Formula & Symmetry & System & Functional & Remark & Result & experimental value \\
\hline
AlSb & - & (110) film, about 9 Å thick, with P for the outermost Sb & DFT (r2SCAN) & - & ionization energy 5.29 eV & - \\
(11-20) CuPt-ordered InAlP2 surface & - & film 8.1 angstroms in thickness & DFT-PBE & - & mean distance to the nearest neighbour 2.405 Å; distance between the film's outermost nuclei 6.821 Å; shortest distance between two atoms 2.344 Å & - \\
(11-20) alpha-NaFeO2-type KBiS2 surface & - & film 8.2 angstroms in thickness & DFT (LDA) & - & electron affinity 2.69 eV & - \\
In2SeS & P-3m1, No. 164 & sheet, 2L & SevenNet-0+D3(BJ) (machine-learned potential) & - & cleavage energy 0.32 J/m2 & - \\
(100) BCT-ZnO surface & - & film 8.3 angstroms in thickness & DFT (LDA) & - & surface energy 1.05 J/m2 & - \\
ScInN2 & R-3m, No. 166 & neutral V_Sc, calculated in a cell of 28 atoms & DFT (r2SCAN) & doubtful: the moment doesn't fit the electron count, so bands are partly filled on this k-mesh & calculated widest gap near the Fermi level 2.381 eV; calculated gap between filled and empty levels 0.000 eV & - \\
Cu2TeSe & P3m1 & - & DFT-PBEsol & - & density of states within about 0.4 eV of the Fermi level 0.335 states/eV per atom & - \\
PbSb2O3S3 & Cm, No. 8 & - & DFT (LDA) & - & calculated widest gap near the Fermi level 1.730 eV; calculated gap between filled and empty levels 1.730 eV & - \\
In3AlSe4 & P3m1, No. 156 & - & B3LYP & - & calculated band gap 1.87 eV & - \\
Al2InP2As & Cm, No. 8 & Se_P (site 3 of 4), doped with 12.5% selenium & DFT-PBE & - & calculated widest gap near the Fermi level 0.923 eV; calculated gap between filled and empty levels 0.000 eV & - \\
WAs & I41md & (110) surface, 5.9 Å film & AM05 & - & work function 4.31 eV & - \\
HgZnS2 & P63mc, No. 186 & - & hybrid DFT (HSE06) & - & calculated band gap 1.43 eV & - \\
Mn3Co3AsP2 & P-62m, No. 189 & - & DFT-PBE & - & net moment 1.03 μB/atom & - \\
Mn3Fe & Pm-3m, No. 221 & - & DFT-PBEsol & doubtful & energy of mixing from Fe and Mn in the Fm-3m structure -21.94 meV/atom & - \\
GdCo4Ni & Cmmm, No. 65 & - & MACE-MPA-0 (machine-learned potential) & - & volume 13.9 Å³/atom & - \\
K3BiO3 & P213, No. 198 & As_Bi, 1 in every 4 substituted & DFT-PBEsol & - & lattice constant a 8.314 Å; mean distance from the doped site to its 3 nearest neighbours 1.795 Å; change in volume per atom -1.506 % & - \\
(100) TaNb3V2C6 surface & C2/m, No. 12 & film 4.6 angstroms in thickness & PET-MAD-S 1.6 (machine-learned potential) & - & surface energy 3.52 J/m2 & - \\
Ga3P2As & Cm & neutral Ga-on-As antisite (site 1 of 2), 36-atom cell & DFT (r2SCAN) & - & mean outward shift of the defect site's first shell of neighbours 0.001 Å; largest shift of a host atom 0.106 Å & - \\
YAl2Ge2 & P-3m1, No. 164 & - & PET-OMat-S (machine-learned potential) & - & volume 21.1 Å³/atom & volume 20.52 Å³/atom (diffraction) \\
NiCuZn2 & Pmmm & - & DFT (r2SCAN) & - & density of states within about 0.2 eV of the Fermi level 0.381 states/eV per atom & - \\
TaSi2 & I4/mmm & (001) surface, 12.3 Å film & DFT-PBE & - & work function 4.23 eV & TaSi2 (P6222): work function 4.71 eV (298 K) \\
Hg2GeO4 & Fddd, No. 70 & sheet, 1L & DFT (LDA) & doubtful: it relaxed to a cell whose proportions differ from the given one's by over 8% & electron affinity 4.52 eV & - \\
SnSi3 & P3m1, No. 156 & - & DFT (r2SCAN) & - & calculated smallest direct gap 0.372 eV & - \\
Ga2TeSe & P-3m1 & sheet, 2 layers & PBE+D3(BJ) & - & cleavage energy 0.31 J/m2 & - \\